DFT results

Formula; Space group; System; Functional; Result; expt.
hexagonal Ni₂In; P6₃/mmc; -; AM05; mean density of states in a window of roughly ±0.2 eV centred on EF 0.691 states/eV per atom; -
Ba2WCuO6; I4/mmm; -1% biaxial strain in the (001) plane; SevenNet-0 (machine-learned potential); volume per atom 14.0 A^3/atom; unstrained Ba2WCuO6 (I4/m): volume = 13.37 Å³/atom (diffraction)
C₁₄H₁₆Cl₂N₂O₆; P1̄; -; r2SCAN+D3(BJ); "length of lattice vector a 4.931 Å; unit cell dimension b 7.205 Å; unit-cell parameter c 11.74 Å; ρ 1.671 g/cm3; mean nearest-neighbor separation 1.161 Å; shortest C–neighbor distance in the first coordination shell 1.086 Å"; a = 4.966, b = 7.477, c = 11.845 Å (single crystal, 180 K, single-crystal X-ray diffraction, on the paper's own axes)
CrHgO₂; R3̄m; ferromagnetic alignment; PBEsol; volume per atom 13.2 A^3/atom; -